Task: estimate the DFT (PBEsol) result for Mn₃AlB₄ [Pmmm] (+1% biaxial strain in the (001) plane).
Answer: longest B–neighbour distance in the first coordination sphere 1.734 Å and ε⊥ (normal to the (001) plane) -0.634 %

Q: What does mBEEF give for MoFe₂AuN [P4/mmm]?
A: The volume is 12.5 Å³ per atom.

Task: estimate the hybrid DFT (HSE06) result for YSc₂GaC [P4/mmm] (on the lattice of YSc2AlC).
Answer: electronic density of states near the Fermi level (within about 0.2 eV) 0.092 states/eV per atom, shear modulus (VRH average) 83.09 GPa, Young's modulus (Voigt–Reuss–Hill average) 191.8 GPa, stiffness matrix element C11 211.1 GPa, stiffness matrix element C12 44.02 GPa and stiffness matrix element C13 26.05 GPa

Task: estimate the DFT (PBEsol) result for Al₅N₃PAs [R3m].
Answer: electronic density of states near the Fermi level (within about 0.2 eV) 0.171 states/eV per atom

Task: estimate the DFT (PBEsol) result for Sr3Sc2O6 [I4/mmm].
Answer: volume 14.7 Å³ per atom

Task: estimate the OFR2 result for Cr₈Ru [I4/mmm] (+3% biaxial strain in the (001) plane).
Answer: electronic density of states near the Fermi level (within about 0.2 eV) 1.003 states/eV per atom

Task: estimate the DFT (r2SCAN) result for Nb₇Si [I4/mmm].
Answer: density 8.097 g/cm^3, mean nearest-neighbor separation 2.818 Å, lattice parameter a 4.639 Å, cell length c 12.93 Å and average of the 8 shortest interatomic distances from the Nb site 2.827 Å

Task: estimate the r2SCAN+D4 result for As₂STe₂ [P2/m].
Answer: volume 25.8 Å³ per atom

Task: estimate the PET-OMAD-S (machine-learned potential) result for Ru₃Ga₂B₂ [Cmmm] (+2.4% uniaxial strain along [001]).
Answer: E_strained − E_unstrained 4.332 meV atom⁻¹ and uniaxial tensile stress (negative in compression) 4.837 GPa

Q: What does DFT-LDA give for α-Li₃N (+2.4% biaxial strain in the (0001) plane, other dimensions held)?
A: The one-third of the trace of the high-frequency dielectric tensor is 5.760 and the isotropically averaged refractive index n(λ → ∞) is 2.400.
As measured, unstrained Li3N (P6/mmm) has a refractive index of 2.12 (at 589 nm, only one index listed).

Q: What does DFT (r2SCAN) give for Ag₃ClI₂ [Imm2]?
A: The aggregate shear-wave velocity VS is 0.851 km s⁻¹ and the θD from elastic constants is 90.54 K.

Task: estimate the hybrid DFT (HSE06) result for MgCu₇S₅Se₃ [P3m1].
Answer: calculated band gap 0.00 eV

Q: What does DFT (r2SCAN) give for stannite Cu₂CdGeSe₄ [I4̄2m]?
A: The strong-absorption onset (α = 10 μm⁻¹) is 1.312 eV, the R(589 nm) is 25.33 %, the n at 589 nm is 2.690, the extinction coefficient at 589 nm is 0.891, the n at 193 nm is 2.114 and the extinction coefficient at 193 nm is 1.762.

Task: estimate the PET-OMat-S (machine-learned potential) result for HfTa₂VC₃ [R3m].
Answer: stiffness matrix element C44 89.96 GPa, polycrystalline Poisson's ratio ν (Hill average) 0.276, longitudinal sound velocity vl (polycrystalline) 5.681 km s⁻¹, aggregate shear-wave velocity VS 3.158 km s⁻¹ and θD from elastic constants 454.3 K

Q: What does hybrid DFT (HSE06) give for MgGeO₃ [R32]?
A: The calculated band gap is 5.04 eV.
As measured, MgGeO3 (Pbca) has an optical gap of 5.68 eV (polycrystal, 295 K, diffuse reflectance).

Task: estimate the DFT (PBEsol) result for BaAuRhP2 [I-4m2].
Answer: electronic density of states near the Fermi level (within about 0.2 eV) 0.796 states/eV per atom, shear modulus (VRH average) 24.07 GPa, Young's modulus (Voigt–Reuss–Hill average) 64.97 GPa, stiffness matrix element C11 126.7 GPa, stiffness matrix element C12 42.40 GPa and stiffness matrix element C13 57.02 GPa

Task: estimate the PBEsol+DMFT result for VBr₃ [C2/m].
Answer: largest long-lived d-shell local moment in the paramagnetic state 2.068 μB and max. d-shell μ_inst 2.323 μB

Q: What does DFT (r2SCAN) give for Ge₂Sb₂Te₃S₂ [Cm]?
A: The calculated band gap is 0.00 eV.

Task: estimate the HISS result for Gd3Co2Zn [P4/mmm].
Answer: electronic density of states near the Fermi level (within about 0.2 eV) 0.556 states/eV per atom, spin polarization near EF -3.98 % and maximum local spin moment 6.988 μB

Q: What does DFT (PBEsol) give for Pb₃Mg₃SSe₅ [P3m1] (+4.5% shear strain between [0001] and [1-100])?
A: The E_strained − E_unstrained is 6.488 meV atom⁻¹ and the shear stress is 1.952 GPa.

Task: estimate the DFT (PBEsol) result for K₃SiCl₇ [P4/mbm] (remark: doubtful).
Answer: harmonic average of the effective mass of holes over crystal directions 1.500 m_e

Task: estimate the DFT-LDA result for FePtNi2Si5 [Imm2] (remark: doubtful: it includes the strain energy of another functional's geometry).
Answer: ΔHf -0.41 eV atom⁻¹

Task: estimate the DFT (PBEsol) result for Ca2Ge3O8 [C2/m].
Answer: volume 11.7 Å³ per atom

Task: estimate the DFT (PBEsol) result for Ga₄Al₂PSb₅ [P3m1].
Answer: shear modulus (VRH average) 31.21 GPa, Young's modulus (Voigt–Reuss–Hill average) 79.00 GPa, stiffness matrix element C11 101.7 GPa, stiffness matrix element C12 38.71 GPa, stiffness matrix element C13 26.25 GPa and stiffness matrix element C33 120.3 GPa

Task: estimate the DFT (r2SCAN) result for CaAg₂AlSe₄ [I222] (on the lattice of BaAg2AlSe4).
Answer: electronic density of states near the Fermi level (within about 0.2 eV) 0.334 states/eV per atom

Q: What does SCAN give for InAlPAs [Cm]?
A: The calculated band gap is 1.45 eV.

Q: What does PET-OMat-S (machine-learned potential) give for CaRhPdGe2 [I-4m2]?
A: The frequency of the lowest Γ-point optical mode (negative values denote imaginary frequencies) is 113.8 cm⁻¹.

Q: What does HISS give for Zr₃Nb₃Ir₂ [Pmm2]?
A: The calculated band gap is 0.00 eV.

Q: What does DFT (r2SCAN) give for Mn₂Co₃Si [Cmmm]?
A: The electronic density of states near the Fermi level (within about 0.4 eV) is 0.595 states/eV per atom, the spin polarization near EF is 22.03 % and the maximum local spin moment is 3.392 μB.

Task: estimate the HSE06+D3(BJ) result for CH₄N₂O [P2₁2₁2] (at 0.5 GPa) (remark: doubtful: it relaxed to a cell whose proportions differ from the given one's by over 8%).
Answer: volume 8.1 Å³ per atom

Task: estimate the hybrid DFT (HSE06) result for LaPd₄Ag [F4̄3m].
Answer: calculated band gap 0.00 eV

Q: What does MN15-L give for Ba₂HfOS₃ [Immm]?
A: The harmonic average of the effective mass of holes over crystal directions is 0.701 m_e.